First-principles data

With r2SCAN meta-GGA, we obtain for CsRbMg₃SiAs₄ (P2, #3) (+1.5% [010]/[100] shear strain) a static dielectric constant of 12.
Calculations on InB₄PSb₄ (I4̄, #82) with r2SCAN meta-GGA yield a mean electronic relative permittivity of 13.88 and a long-wavelength refractive index (mean over directions) of 3.726.
With DFT (PBEsol), we obtain for HgBr₃ (C2, #5) (remark: without LO-TO splitting) a highest zone-center phonon of 191 cm⁻¹.
Calculations on Rb₆ICl₅ (P6̄2m, #189) with PET-OMAD-S (machine-learned potential) yield a formation energy of -1.9 eV per atom.
Calculations on RuPtO₄ (Cmmm, #65) ((001) biaxial strain, ε = +2.4%) with r2SCAN meta-GGA yield a density of states within about 0.2 eV of the Fermi level of 0.589 states/eV per atom, an energy relative to the unstrained cell of 15.39 meV/atom and a mean in-plane stress, positive in tension of 9.239 GPa.
In the lab, SrCO3 (Pnma) shows a volume of 12.76 Å³/atom (diffraction). Calculations on calcite-type strontium carbonate (R3̄c, #167) with HSE06 hybrid DFT yield a volume of 15 Å³ per atom.
Calculations on ZrAgGa₂ (P4/mmm, #123) with OFR2 yield a formation energy of -0.4 eV per atom.
Calculations on Y₂SiSe (P4/mmm, #123) (same cell size and shape as Sc₂SiSe) with HSE06 hybrid DFT yield a density of states within about 0.2 eV of the Fermi level of 0.155 states/eV per atom and a mean Fermi velocity of 7.316 10⁵ m/s.
Calculations on Y₂CoNiIn₄ (Amm2, #38) with optB88-vdW yield a density of states within about 0.4 eV of the Fermi level of 0.688 states/eV per atom.
With AM05, we obtain for Ag₂SnH₆ (Fm3̄m, #225) a density of states within about 0.2 eV of the Fermi level of 0.175 states/eV per atom.
With DFT (PBEsol), we obtain for MgLiCuSnS₄ (I4̄, #82) ((001) biaxial strain, ε = +1%) a volume of 21 Å³ per atom.
Calculations on ScCo₃B₂ (P6/mmm, #191) with HSE03 (remark: doubtful: it relaxed to a cell whose proportions differ from the given one's by over 8%) yield a density of states within about 0.4 eV of the Fermi level of 0.274 states/eV per atom.
With MACE-MPA-0 (machine-learned potential), we obtain for ScZnAlO₄ (R3m, #160) (uniaxially strained by +1.2% along [0001]) an energy relative to the unstrained cell of 1.015 meV/atom and a uniaxial stress, positive in tension of 2.447 GPa.
Calculations on Ge₃Si₁₁ (I4̄m2, #119) with HSE06 hybrid DFT (remark: doubtful) yield an electron effective mass of 0.27 electron masses.
With DFT-LDA, we obtain for Sr₂Mg₂PdPtSi₄ (C222, #21) (+2.25% biaxial strain in (100), no Poisson relaxation) a density of states within about 0.2 eV of the Fermi level of 0.325 states/eV per atom, an energy relative to the unstrained cell of 12.88 meV/atom and a mean in-plane stress, positive in tension of 4.610 GPa.
Calculations on KLiHgS₂ (I4̄m2, #119) with r2SCAN meta-GGA yield a volume of 23 Å³ per atom.